{"formula": "2H-MoTe2", "sg": "P63/mmc", "case": "+2.4% shear strain between [11-20] and [0001]", "xc": "rVV10", "remark": "without LO-TO splitting", "highest zone-center phonon [cm⁻¹]": 273, "expt.": "unstrained MoTe2 (P63/mmc): highest zone-centre phonon = 290 cm⁻¹ (micro-Raman)"}
{"formula": "Ba2RhPd", "sg": "R3m", "case": "+2.25% uniaxial strain along [1-100]", "xc": "r2SCAN+rVV10", "density of states within about 0.2 eV of the Fermi level [states/eV per atom]": 0.576, "mean Fermi velocity [10⁵ m/s]": 2.932, "energy relative to the unstrained cell [meV/atom]": 2.746, "uniaxial stress, positive in tension [GPa]": 1.045}
{"formula": "lithium hexachlorohafnate", "sg": "R-3, rhombohedral", "case": "-3% uniaxial strain parallel to [11-20]", "xc": "PET-OMat-S+D3(BJ) (machine-learned potential)", "remark": "without LO-TO splitting", "highest zone-center phonon [cm⁻¹]": 341}
{"formula": "HfTa3C4", "sg": "Cmmm, orthorhombic", "xc": "hybrid DFT (HSE06)", "remark": "without LO-TO splitting", "highest zone-center phonon [cm⁻¹]": 732}
{"formula": "Cs2K3NaH4F2", "sg": "C2", "case": "+1.5% biaxial strain in the (001) plane", "xc": "hybrid DFT (HSE06)", "theoretical smallest direct gap [eV]": 4.294}
{"formula": "Na2AgCuSe2", "sg": "P-6m2, hexagonal", "xc": "DFT (PBEsol)", "shear modulus (Hill average) [GPa]": 16.61, "Young's modulus (Hill average) [GPa]": 43.64, "elastic constant C11 [GPa]": 108.0, "elastic constant C12 [GPa]": 68.52, "elastic constant C13 [GPa]": 17.40, "elastic constant C33 [GPa]": 29.49}
{"formula": "Hg3TeS2", "sg": "C2, monoclinic", "xc": "optB88-vdW", "formation energy [eV per atom]": -0.19}
{"formula": "RhAsSe", "sg": "P2_13, cubic", "xc": "DFT (PBEsol)", "remark": "without LO-TO splitting", "highest zone-center phonon [cm⁻¹]": 276}